Computed values

GaAlP2 (P-4m2), (100) surface, 17.5 Å film | DFT (PBEsol) | E_vac − E_VBM: 5.5 eV
1T-PtSe2, isolated sheet, layer count 2 | DFT (PBE) | E_vac − E_VBM: 4.8 eV
(11-20) MgCdTe2 surface (R3m), 4.6 Å thin film | PBE+D4 | E_vac − E_VBM: 5.6 eV
(100) Ag2S surface (Cmcm), 7.0 Å thin film | DFT (PBEsol) | E_vac − E_VBM: 5.0 eV
orthorhombic Sb2Se3 (Pnma), isolated sheet, layer count 2 | rev-vdW-DF2 | E_vac − E_VBM: 5.2 eV; vs measured: Sb2Se3 (orthorhombic, Pbnm setting, Pnma): ionisation energy 5.13 eV ((100) face, XPS valence band edge and secondary electron cut-off)
(111) beta-PbF2 surface, 10.2 Å thin film | HSE06@PBE | E_vac − E_VBM: 7.6 eV
(010) MgZn3O4 surface (Cm), 4.9 Å thin film | PBE0@PBE | E_vac − E_VBM: 7.7 eV
GeSSe, sheet | rSCAN (remark: doubtful) | E_vac − E_VBM: 5.7 eV
(11-20) AlB2P3 surface (P3m1), 6.8 Å thin film | HSEsol | E_vac − E_VBM: 5.9 eV
Ga2SeS (R3m), isolated sheet, layer count 3 | PBE+D3(BJ) (remark: doubtful) | E_vac − E_VBM: 5.1 eV
(010) GaAlAs2 surface (Pmc2_1), 6.9 Å thin film | DFT (PBEsol) | E_vac − E_VBM: 5.2 eV
(001) MgO surface (Fm-3m), 8.3 Å thin film | DFT-LDA | E_vac − E_VBM: 5.5 eV; vs measured: MgO (Fm-3m): ionisation energy 6.7 eV (MIES)